{"compound": "Ag4Sn(110) surface", "space_group": "I4/m", "system": "13.8 Å film", "method": "HISS", "calculated band gap [eV]": 0.00}
{"compound": "ZrW2MoN2(110) surface", "space_group": "P4mm", "system": "6.4 Å film", "method": "HSE12+SOC", "calculated band gap [eV]": 0.00}
{"compound": "MgCdPbHgSe4", "space_group": "I-4", "method": "B1WC", "calculated band gap [eV]": 1.75}
{"compound": "BaYAuTe3", "space_group": "Cmcm", "method": "DFT-r2SCAN", "calculated band gap [eV]": 0.93}
{"compound": "Co2Ge(001) surface", "space_group": "P4/nmm", "system": "11.7 Å film", "method": "PBEsol+DMFT", "calculated band gap [eV]": 0.00, "experiment": "bulk Co2Ge (hexagonal, P63/mmc): band gap 0 eV (metallic, no gap)"}
{"compound": "ordered Hf0.5Ti1.5CN(110) surface", "space_group": "P4mm", "system": "10.9 Å film", "method": "HISS", "calculated band gap [eV]": 0.00}
{"compound": "BeZn3S2Se2", "space_group": "R3m", "system": "(11-20) surface, 9.5 Å film", "method": "DFT-HSE06", "calculated band gap [eV]": 3.42}
{"compound": "ordered Mg0.25Hg0.25Zn0.375Cd0.125S", "space_group": "Pm", "method": "PBE0", "calculated band gap [eV]": 2.65}
{"compound": "SrWGaO5(110) surface", "space_group": "C2/c", "system": "10.3 Å film", "method": "rMS-RPBEl", "calculated band gap [eV]": 0.00}
{"compound": "ordered Ta0.5Nb0.5W0.5Mo0.5", "system": "(110) slab, about 9 Å thick, with Co for the outermost Mo", "method": "DFT-PBEsol", "calculated band gap [eV]": 0.00}
{"compound": "Ta4WRu", "system": "(110) film, about 9 Å thick, with Os for the outermost Ru", "method": "HSE12s", "calculated band gap [eV]": 0.00}
{"compound": "ordered GaTe0.5Se0.5", "space_group": "P2/m", "method": "HSE06+D3", "calculated band gap [eV]": 1.11, "experiment": "GaTe0.5Se0.5 (alloy, monoclinic, C2/m): band gap 1.8 eV (nanostructure, photoluminescence)"}